DFT results

r2SCAN meta-GGA gives MgSiAs2 (Pna21) an atomic volume of 23.5 Å^3/atom.
BEEF-vdW gives ZrInSeS (R3m) an atomic volume of 25.5 Å^3/atom.
DFT-LDA gives In3BN3P (P3m1) an atomic volume of 14.2 Å^3/atom.
HSE06 hybrid DFT predicts that La4SeS3Cl4 (Pm) has an atomic volume of 24.2 Å^3/atom.
HSE06 hybrid DFT gives ordered Si0.125Ge0.875 (P-4m2) (uniaxial strain ε = -2% along [110]) an atomic volume of 22.3 Å^3/atom.
PET-MAD-S 1.6 (machine-learned potential) gives Zn2AgMg (I4/mmm) an atomic volume of 16.0 Å^3/atom.
When CuPd (Pm-3m) is measured, the volume is 13.34 Å³/atom (diffraction). CHGNet 0.3.0 (machine-learned potential) gives B2 CuPd (Pm-3m) an atomic volume of 13.7 Å^3/atom.
DFT-LDA gives InKGe2O6 (C2/c) an atomic volume of 13.0 Å^3/atom.
PET-OMAD-S+D3(BJ) (machine-learned potential) predicts that CdAs2 (P43212) has an atomic volume of 26.0 Å^3/atom.
DFT-LDA gives Ni3Mg2As (R-3m) an atomic volume of 13.0 Å^3/atom.
r2SCAN+D3(BJ) gives Bi5InS2Se2Te5 (Cm) an atomic volume of 31.7 Å^3/atom.
r2SCAN+SOC predicts that Ga2C (P63/mmc) has an atomic volume of 13.7 Å^3/atom.
r2SCAN meta-GGA gives RbCdTlCl6 (P312) an atomic volume of 32.4 Å^3/atom.
DFT-LDA predicts that CuPdAs (P4/nmm) has an atomic volume of 14.3 Å^3/atom.
DFT-LDA gives AlAg5 (P4/mmm) (uniaxial strain ε = +0.75% along [100]) an atomic volume of 15.9 Å^3/atom.
PET-OMat-S (machine-learned potential) gives InPdMg5 (P4/mmm) an atomic volume of 21.7 Å^3/atom.
In the lab, SbBr3 (P212121) at ambient pressure shows a volume of 34.39 Å³/atom (diffraction). SevenNet-l3i5+D3(BJ) (machine-learned potential) predicts that SbBr3 (P-1) (at 2 GPa) has an atomic volume of 30.2 Å^3/atom.
r2SCAN+D3(BJ) gives Se2S (C2) (biaxially strained by +1% in the (010) plane) (remark: doubtful: it relaxed to a cell whose proportions differ from the given one's by over 8%) an atomic volume of 26.5 Å^3/atom.
r2SCAN meta-GGA gives HgCd2Se3 (P3m1) an atomic volume of 29.1 Å^3/atom.
DFT-LDA predicts that PtSi2 (Fm-3m) has an atomic volume of 15.7 Å^3/atom.
r2SCAN meta-GGA predicts that WPd2 (Immm) has an atomic volume of 14.9 Å^3/atom.
SG4 gives ordered Sc0.625Ga0.375N (P4mm) an atomic volume of 10.6 Å^3/atom.
r2SCAN meta-GGA gives AgCuSi (F-43m) an atomic volume of 16.0 Å^3/atom.
r2SCAN+SOC gives CdPb4S3Se2 (I4mm) an atomic volume of 26.6 Å^3/atom.